According to GGA-PBEsol, Cs2AgYCl6 (Fm-3m) (+1.5% uniaxial strain along [001]) has a theoretical band gap Eg of 3.60 eV.
According to GW (G0W0 from PBE), Mo₂SSe₂Te (P3m1) (+1.5% biaxial strain in the (0001) plane, other dimensions held) (remark: doubtful) has a theoretical band gap Eg of 0.44 eV.
At the GGA-PBE level, IrPt3Ni4Si8 (Pm) (+1.6% uniaxial strain along [100]) shows a theoretical band gap Eg of 0.00 eV.
At the GGA-PBE level, Si₂CGe (Pm) shows a theoretical band gap Eg of 0.00 eV.
At the AM05+U level, nickel oxide (NiO) (R3̄m) (+3% biaxial strain in the (0001) plane, other dimensions held) shows a theoretical band gap Eg of 2.84 eV. Experimentally, unstrained NiO (R-3m) has a band gap of 4.0 eV (powder, O K-edge x-ray emission and absorption).
At the optB88-vdW level, Ta5NbC3 (Cm) shows a theoretical band gap Eg of 0.00 eV.
At the PBE+rVV10L level, zinc-blende molybdenum mononitride shows a theoretical band gap Eg of 0.00 eV. In experiments on MoN (P63mc), the band gap is 0 eV (a metal, no gap).
At the HSEsol level, Sr2MgWO6 (Fm-3m) shows a theoretical band gap Eg of 4.17 eV. As measured, Sr2MgWO6 (I4/m) has an optical gap of 3.6 eV (onset of absorption, approximate).
According to B3LYP, CdCl2-type nickel chloride (-4.5% biaxial strain in the (0001) plane, other dimensions held) has a theoretical band gap Eg of 3.61 eV. When unstrained NiCl2 (R-3m) is measured, the band gap is 4.7 eV (single crystal, 100 K, photoconductivity).
At the GGA-PBE level, rubidium graphite (RbC₈) (P6/mmm) (+2% biaxial strain in the (0001) plane, other dimensions held) shows a theoretical band gap Eg of 0.00 eV. As measured, unstrained RbC8 (phase not stated) has a band gap of 0 eV (a metal, no gap).
According to RPBE, WMoC (Pnc2) (+2% uniaxial strain along [100]) has a theoretical band gap Eg of 0.00 eV.
According to GGA-PBEsol, Sn₃Si₃N₈ (R3) has a theoretical band gap Eg of 1.45 eV.
At the GGA-PBE level, LaYAl₂O₆ (I4̄2m) (-3% uniaxial strain along [001]) shows a theoretical band gap Eg of 3.83 eV.
At the LAK level, K₂HgAs (P6₃/mmc) shows a theoretical band gap Eg of 0.00 eV.
At the HSE06@PBE level, MgZnGeO₄ (I2₁2₁2₁) (+1.2% uniaxial strain along [010]) shows a theoretical band gap Eg of 4.24 eV.
According to GGA-PBEsol, Sc₄InN₅ (Immm) (+1.6% biaxial strain in the (010) plane) has a theoretical band gap Eg of 0.46 eV.
According to PBE+D3, AlB₇P₈ (Fmm2) has a theoretical band gap Eg of 0.59 eV.
According to HSE06@PBE, SnWO₅ (I4mm) (at 6 GPa) has a theoretical band gap Eg of 3.92 eV.
At the DFT-LDA level, In3NAsSb (P3m1) shows a theoretical band gap Eg of 0.00 eV.
According to GGA-PBEsol, BAlN₂ (P4̄m2) has a theoretical band gap Eg of 2.91 eV.
According to PBE0@PBE, wurtzite GaP (P63mc) has a theoretical band gap Eg of 2.86 eV. In the lab, GaP (P63mc) shows a band gap of 2.19 eV (nanostructure, film, 10 K, photoluminescence excitation).
According to HSE06@PBE, Ta2O5 (Pbam) has a theoretical band gap Eg of 4.82 eV. Experimentally, Ta2O5 (Amm2) has a band gap of 4.0 eV (powder, diffuse reflectance).
According to GGA-PBEsol, Sc₂TiAlO₆ (P4/mmm) has a theoretical band gap Eg of 0.00 eV.
According to PBE0@PBE, CSiO4 (P21) has a theoretical band gap Eg of 9.15 eV.